Simulation summary

[r²SCAN] β-lithium phosphate (space group Pmn21): atomic volume = 9.6 Å³ per atom [experimental value: volume = 9.72 Å³/atom (diffraction)]
[HSE] LiCoH3 (lithium cobalt hydride) (space group Pm-3m): computed band-gap energy = 0.00 eV